DFT results

HSE06@PBE run on monoclinic SnPb3O4 in Pm, -1% biaxial strain in the (001) plane finished: computed energy gap = 2.5 eV
GFN1-xTB (tight binding) run on orthorhombic Ge2Si in Pmn2_1, -3% uniaxial strain along [001] (remark: doubtful: so small a gap may close between the k-points) finished: computed energy gap = 0.0 eV
PBE+D3 run on monoclinic BiCdO2Cl in P2_1/m finished: computed energy gap = 2.9 eV
r2SCAN+SOC run on NaCl-type stannous selenide finished: computed energy gap = 0.2 eV [experimental value: SnSe (orthorhombic Pnma layered): band gap 0.83 eV (295 K, near-infrared absorption spectroscopy)]
DFT-r2SCAN run on orthorhombic Mo2Ta in Fmmm, on the lattice of WMo2 finished: computed energy gap = 0.0 eV
PBE0@PBE run on rhombohedral BiLi6RbO6 in R-3m, on the lattice of KLi6BiO6 finished: computed energy gap = 3.8 eV
DFT-HSE06 run on MgCd2MnS4 in Pm, +1.8% shear strain between [100] and [001] finished: computed energy gap = 2.5 eV
DFT-r2SCAN run on fluorite-type cobalt disilicide, -0.5% uniaxial strain along [111] finished: computed energy gap = 0.0 eV
GW (G₀W₀@PBE) run on trigonal Al3P2As in P3m1 finished: computed energy gap = 2.3 eV
DFT (LDA) run on tetragonal Al2Ni9Ge in P4/mmm, +2.25% biaxial strain in the (100) plane finished: computed energy gap = 0.0 eV
GW (G₀W₀@PBE) run on WMoS4 in Pm finished: computed energy gap = 1.2 eV [experimental value: WMoS4 (alloy, P63/mmc): band gap 1.4 eV (photoluminescence at ambient conditions)]
HSE06@PBE run on tetragonal niobium oxide trichloride (NbOCl3) in P-42_1m, +1.2% uniaxial strain along [100] finished: computed energy gap = 4.5 eV
DFT-HSE06 run on cubic dipotassium hexachloroplatinate (K2PtCl6) in Fm-3m, on the lattice of K2PtBr6 finished: computed energy gap = 3.5 eV
DFT-r2SCAN run on tetragonal FeCuBaYO5 in P4mm finished: computed energy gap = 0.0 eV
RPBE+U run on cubic lanthanum platinum bismuthide (LaPtBi) in F-43m, on the lattice of LuPtBi finished: computed energy gap = 0.0 eV
DFT-r2SCAN run on orthorhombic dipotassium triselenide (K2Se3) in Cmc2_1, -3% biaxial strain in the (010) plane finished: computed energy gap = 1.0 eV
DFT-HSE06 run on In2ScLaO6 in P-6m2 finished: computed energy gap = 2.6 eV
DFT-HSE06 run on gallium monosulfide (GaS), two-dimensional (2D) nanosheet finished: computed energy gap = 3.1 eV
PBE0 run on orthorhombic ordered Si0.5Ge0.5 in Pnma, +1% uniaxial strain along [010] finished: computed energy gap = 1.5 eV [experimental value: Si0.5Ge0.5 (alloy, amorphous): optical gap 1.45 eV (film, hydrogenated a-Si,Ge:H, about 50 at.% Ge, glow discharge, Tauc plot)]
revTPSS run on orthorhombic Co2MoTa in Cmmm finished: computed energy gap = 0.0 eV
PBE0@PBE run on Hf3ZrO8 in P-42m, -0.5% biaxial strain in the (001) plane finished: computed energy gap = 7.1 eV
DFT-PBEsol run on orthorhombic CuAg2Co in Ama2 finished: computed energy gap = 0.0 eV
HSE06@PBE run on monoclinic ordered Cd0.5Zn0.5ClBr in Cm, +3% biaxial strain in the (100) plane finished: computed energy gap = 4.1 eV
optB88-vdW run on tetragonal dihafnium nitride (Hf2N) in P4_2/mnm, at 16 GPa finished: computed energy gap = 0.0 eV
DFT-HSE06 run on orthorhombic RuAsP in Pmn2_1, -0.75% uniaxial strain along [001] finished: computed energy gap = 1.1 eV [experimental value: unstrained RuAsP (phase not stated): optical gap 0.8 eV (298 K, approximate, sintered powder, diffuse reflectance)]
DFT-PBE run on trigonal Al2NP in P3m1, at 1.5 GPa finished: computed energy gap = 0.0 eV
PBEsol+D3(BJ) run on monoclinic indium monobismuthide (InBi) in C2/m, on the lattice of InSb finished: computed energy gap = 0.0 eV
PBE+D3(BJ) run on 3C-SiC in F-43m, +2.25% biaxial strain in the (110) plane, other dimensions held finished: computed energy gap = 1.5 eV [experimental value: unstrained SiC (3C, F-43m): band gap 2.2 eV (298 K)]
GW (G₀W₀@PBE) run on trigonal ZnMg2O3 in P-3m1 finished: computed energy gap = 5.5 eV
GW (G₀W₀@PBE) run on anatase-type tin(IV) oxide in I4_1/amd, -3% uniaxial strain along [110] finished: computed energy gap = 3.2 eV [experimental value: SnO2 (P42/mnm): band gap 3.5 eV (n-type electrode)]
DFT-r2SCAN run on orthorhombic Si4CGe3 in Amm2, -0.8% uniaxial strain along [010] finished: computed energy gap = 0.0 eV
PBE+D4 run on trigonal Ga3NAs2 in P3m1 finished: computed energy gap = 0.0 eV